Benchmark for CaCrF5 (C2/c)

### Curie-Weiss temperature
| source | value | notes |
|---|---|---|
| measured | -28 K | powder, magnetic susceptibility |
| r²SCAN+U | -6.6 K | calculated |

### Volume
| source | value | notes |
|---|---|---|
| measured | 14.11 Å³/atom | diffraction |
| SevenNet-0+D3(BJ) (machine-learned potential) | 14.64 Å³/atom | calculated |
| r2SCAN | 14.1 Å³/atom | calculated |
| r²SCAN+U | 14.13 Å³/atom | calculated |
| PBEsol | 13.98 Å³/atom | calculated |
| r²SCAN+rVV10 | 13.94 Å³/atom | calculated |
| r²SCANh | 14.04 Å³/atom | calculated |
| HSE06 | 14.34 Å³/atom | calculated |
| r²SCAN+U+rVV10 | 13.97 Å³/atom | calculated |
| PBE | 14.61 Å³/atom | calculated |
| PBE+U | 14.82 Å³/atom | calculated |